Calculated properties

In4PAsSb2 (Aem2) | GGA-PBEsol | computed E_gap 0.0 eV
Mo2GaC (P-6m2) | r²SCAN | density of states within about 0.2 eV of the Fermi energy 0.570 states/eV per atom | Fermi velocity averaged over the Fermi surface 3.829 10⁵ m/s | energy relative to the P63/mmc phase 64.46 meV per atom
YGaBr6 (Fm-3m) | LAK | average volume per atom 38 Å³ per atom
BaAg2MnS4 (barium silver manganese sulfide) (I222, no. 23) | r²SCAN | density of states within about 0.2 eV of the Fermi energy 0.352 states/eV per atom | spin polarisation in the vicinity of the Fermi level 77.90 % | largest single-site spin moment (m_max) 3.267 μB
PbLi2GeS3Se (Cmm2, no. 35), Cm configuration, 44% heteroatomic pairs | PET-OMat-S (machine-learned potential) | E_form -0.8 eV per atom
NaCl-type indium phosphide | TM | average volume per atom 20 Å³ per atom [experiment: InP (F-43m): volume = 25.41 Å³/atom (diffraction)]
Sc3Tl (Pm-3m) | LDA | E_form -0.3 eV per atom
Ba6Bi3Se2 (barium bismuth selenide) (I4/mmm, no. 139) | r²SCAN | E_form -1.4 eV per atom
NpRh2Ge2 (neptunium rhodium germanide) (I4/mmm, no. 139), +1% isotropic strain within the (110) plane | GGA-PBEsol | magnetization M 0.8 μB/atom
Fe3PbTe2 (P63/mmc) | optB88-vdW (remark: doubtful: it includes the strain energy of another functional's geometry) | E_form 0.2 eV per atom
1T-niobium disulfide, 0.5 GPa | LDA | density of states within about 0.2 eV of the Fermi energy 0.514 states/eV per atom | Fermi velocity averaged over the Fermi surface 5.120 10⁵ m/s
Pt4MoS6Se4 (P3m1, no. 156) | rev-vdW-DF2 | average volume per atom 19 Å³ per atom
BeNa2GeS4 (I-4) | r²SCAN | E_form -1.1 eV per atom
ZnMg3STe3 (R3m, no. 160) | HSE (remark: without LO-TO splitting) | highest optical phonon frequency at Γ 297 1/cm
chalcopyrite magnesium silicon arsenide, -3% isotropic strain within the (100) plane | r²SCAN | computed E_gap 1.3 eV [experiment: unstrained MgSiAs2 (I-42d): optical gap = 1.83 eV (at an unstated temperature)]
YMg2AsO6 (R3, no. 146), R3 configuration, 54% heteroatomic pairs | r²SCAN | average volume per atom 11 Å³ per atom
intermetallic AgInSn (P4mm, no. 99), 4 GPa | r²SCAN | lattice parameter a 3.199 Å | lattice parameter c 12.75 Å | calculated density 8.690 g/cc | average nearest-neighbor distance 3.026 Å | mean Ag-site bond distance (CN = 12) 3.078 Å
MgGeSe3 (Pnma, no. 62) | GGA-PBEsol | E_form -0.4 eV per atom
intermetallic FeRhPdMn (I-4m2, no. 119), 3 GPa | PBEsol+DMFT | maximum dynamically screened moment of a d shell in the paramagnetic state 3.585 μB | largest unscreened (instantaneous) d-shell local moment 3.750 μB
Sc2MnMoO6 (R3) | GGA-PBEsol (remark: doubtful) | computed E_gap 0.0 eV
intermetallic Au7AgCuSn3 (Imm2, no. 44), +1.2% [010] uniaxial strain | r²SCAN | density of states within about 0.4 eV of the Fermi energy 0.300 states/eV per atom | strain energy Es 0.345 meV per atom | uniaxial stress (tension positive) 0.481 GPa
ludlockite Fe4PbAs10O22, +1% (001) biaxial strain, out-of-plane dimension fixed | HISS (remark: not the ground state) | computed E_gap 3.2 eV
Sc4PtNi2Ge (scandium platinum nickel germanide) (R-3m, no. 166) | r2SCAN+rVV10 | density of states within about 0.2 eV of the Fermi energy 0.632 states/eV per atom
RuCoPtPd (Pmmm), on the lattice of FeCoPtPd | PBEsol+DMFT | maximum dynamically screened moment of a d shell in the paramagnetic state 0.874 μB | largest unscreened (instantaneous) d-shell local moment 1.663 μB | ratio of the quasiparticle effective mass to the band mass 1.770